Simulation summary

As measured, unstrained PbZnF6 (R-3) has a volume of 13.86 Å³/atom (diffraction). Within PBE0+SOC, PbZnF6 (R-3) (ε_[1-100] = +1%, uniaxial) is found to have an average volume per atom of 15.2 Å³/atom.
Within PBEsol, ScAuS2 (R-3m) is found to have an average volume per atom of 22.0 Å³/atom.
Within r2SCAN-L, ruthenium dinitride (Pnnm) (pressurized to 6 GPa) is found to have an average volume per atom of 8.9 Å³/atom.
Within SCAN+rVV10, NbCsI6 (R-3m) is found to have an average volume per atom of 47.5 Å³/atom.
CsRbLi4BiSb (Pmm2) was studied in PBEsol, where its average volume per atom equals 30.7 Å³/atom.
Cu3Pt2Ba (P6/mmm) was studied in PET-OMat-S (machine-learned potential), where its average volume per atom equals 18.4 Å³/atom.
In2S (Cmcm) was studied in HSE06, where its average volume per atom equals 24.9 Å³/atom.
Within MEAM (force field), L12 Cu3Pt ((001) biaxial strain, ε = +2.4%) is found to have an average volume per atom of 12.9 Å³/atom.